1. Hg2BeTe3 (Cc): HSE06 calculated band gap 1.1 eV
2. Mn3Rb4F10 (I4/mmm): r2SCAN+U density 4.17 g/cm³, energy above competing phases 0 meV/atom
3. V3ScO9 (C2/c): r²SCAN net magnetic moment 0.0 μB/atom
4. (102) stannite-type ZnCu2SiTe4 surface: r2SCAN+rVV10 surface energy 0.5 J/m2
5. CdSr2As2 (Cmc21): optB86b-vdW volume 28 Å³/atom; vs observed: volume = 28.52 Å³/atom (150 K, diffraction)
6. Al3Ni12Mg (P4/mmm): r²SCAN volume 11 Å³/atom
7. (02-21) InPF6 surface (R-3m): r²SCAN surface energy 0.1 J/m2
8. BeCd4S5 (I-4): r2SCAN, averaged at 300 K, over all directions mean hole mass 1.01 mₑ
9. ErSF (P4/nmm): r²SCAN formation energy -3.4 eV/atom
10. Al2MnSi (P42nm): r²SCAN shear modulus 52 GPa, Young's modulus 137 GPa
11. cadmium indium selenide (CdIn2Se4) (I-42m), (101)-oriented surface: r2SCAN+rVV10 surface energy 0.6 J/m2
12. (112) Sn16Be15BP32 surface (P-4): r²SCAN surface energy 1.0 J/m2
13. Ruddlesden-Popper ZrBa2O4 (I4/mmm), Ti incorporated on the Zr sublattice (Ti_Zr): r2SCAN, against HSE06's band edges defect's donor level, below the conduction-band bottom 3.92 eV, defect's acceptor level, above the valence-band top 4.13 eV, defect's deepest level, from the nearer band edge 0.69 eV
14. Gd2NBr3 (P-1): r²SCAN (remark: the magnetic order is undecided) largest atomic moment 6.84 μB, magnetisation 0.00 T, lead of parallel spins over the best other order -3 meV per magnetic atom
15. monoclinic Pt2LaGe2 (P21/c): r²SCAN bulk modulus 136 GPa
16. magnesium orthotellurate (Mg3TeO6) (R-3): DD-r2SCANH with spin-orbit coupling calculated band gap 7.0 eV
17. Ca2La2MgTi3O12 (P1): HSE06 formation energy -3.3 eV/atom
18. MoNb17Ti6O36 (P1): r2SCAN+U shear modulus 79 GPa, Young's modulus 205 GPa
19. ZnPt4La2Si3 (P-4m2): r²SCAN shear modulus 39 GPa, Young's modulus 107 GPa
20. Ni2SrGe (P63/mmc): r2SCAN+rVV10 elongation of the equilibrium shape 1, flatness of the equilibrium shape 1.15, share of the equilibrium shape on its main form of face 31 %, mean surface energy of the equilibrium shape 1.354 J/m², formation energy of a 5 nm particle -0.210 eV per atom, sphericity of the equilibrium shape 0.96
21. TbNi3Cu2 (P6/mmm), (11-22) surface, no spin: r²SCAN work function 4.1 eV
22. Ni15Co2Sc2 (R-3m): r2SCAN, from the Fermi surface mean plasma frequency 3.33 eV
23. LaYO4 (Cm): r2SCAN+rVV10 shear modulus 59 GPa, Young's modulus 155 GPa
24. Ti4In2C (Pnnm): r²SCAN formation energy -0.4 eV/atom
25. AlZn2CuO4 (Fmm2), NM calculation: r²SCAN volume 11 Å³/atom
26. (10-12) Ti5Sb3 surface (P63/mcm): r²SCAN work function 4.1 eV
27. (121) IrTi3N surface (Imma): the study of adsorption in HSE06+D4 (starting from r2SCAN's structures) adsorption energy of H by HSE06+D4 -0.86 eV
28. chalcopyrite ZnSiP2 (I-42d), Al on Zn's site: the study of a defect (r2SCAN, against HSE06's band edges) defect's formation energy in mid-gap, under the growth that favours it 0.02 eV
29. Sc2Pt3Si5 (Ibam), (011) surface: r²SCAN work function 4.5 eV
30. PuCdO4 (Cmmm): r²SCAN net magnetic moment 0.0 μB/atom
31. wurtzite indium phosphide (P63mc), Ca interstitial defect (Ca_i): the study of a defect (r2SCAN+rVV10, against HSE06's band edges) defect's formation energy in mid-gap, under the growth that favours it 1.62 eV, interstitial's formation energy in mid-gap, from its element -0.85 eV
32. InBaF5 (P212121): r²SCAN volume 14 Å³/atom